Calculated properties

Task: estimate the HSE06 hybrid DFT result for orthorhombic CuSrO₂.
Answer: calculated energy gap 0.00 eV
Measurements on it find a band gap of 1.42 eV (single crystal, 300 K, polarized absorption).